Calculated properties

Formula, Symmetry, Case, Functional, Result, lab value
Ni2GeSi, P21/m, at 5 GPa, PW91, volume 12.7 Å³ per atom, -
HfPbO3, I4/m, "(001) biaxial strain, ε = +2%", GGA-PBEsol, volume 17.1 Å³ per atom, unstrained HfPbO3 (Pbam): volume = 14.12 Å³/atom (diffraction)
VWS2Se2, P3m1, -, GGA-PBE, density of states within about 0.2 eV of the Fermi level 0.213 states/eV per atom; spin polarisation near the Fermi level -51.38 %; largest spin moment on one atom 0.884 μB, -
In4O4SeS, P-6m2, "(0001) biaxial strain, ε = -0.5%", r2SCAN+rVV10, theoretical band gap 0.00 eV, -